Computed values

DFT (r2SCAN) gives ThAu2Al2 (P4/nmm) a formation energy of -0.77 eV/atom.

DFT (LDA) predicts that C49 TiSi2 (Cmcm) has a formation energy of -0.67 eV/atom. Experiment gives TiSi2 (Fddd) a formation enthalpy of -170 kJ/mol (give or take 0.029, by high-temperature calorimetry).

r2SCAN+rVV10 predicts that InSb has a formation energy of -0.20 eV/atom. In the lab, it shows a formation enthalpy of -30.5 kJ/mol (298.15 K).

DFT (r2SCAN) gives Ti3Cu (P4/mmm) a formation energy of -0.05 eV/atom.

DFT (r2SCAN) predicts that CrNiO4 (Cmcm) has a formation energy of -1.65 eV/atom.

DFT (r2SCAN) predicts that ZrHfN2 (R-3m) has a formation energy of -1.92 eV/atom.

DFT (r2SCAN) gives Ni3Mg2P (R-3m) a formation energy of -0.48 eV/atom.

r2SCAN+rVV10 gives GaCd2AgTe4 (I-42m) a formation energy of -0.41 eV/atom.

DFT (r2SCAN) predicts that Zr15O32Te (P1) has a formation energy of -3.56 eV/atom.

r2SCAN+rVV10 gives Cu3In (P63/mmc) a formation energy of -0.02 eV/atom.

DFT (r2SCAN) gives SrMg6In2 (P4/mmm) a formation energy of -0.20 eV/atom.

r2SCAN+rVV10 predicts that calcite-type AlBO3 (R-3c) has a formation energy of -3.01 eV/atom.

hybrid DFT (HSE06) gives CuLuO2 (R-3m) a formation energy of -2.49 eV/atom.

DFT (LDA) gives WGeAs (C2/m) a formation energy of -0.10 eV/atom.

r2SCAN+U predicts that Sr2CuB2O6 (P21/c) has a formation energy of -2.70 eV/atom.

DFT (r2SCAN) gives antiperovskite Mn3ZnN (Pm-3m) a formation energy of -0.38 eV/atom.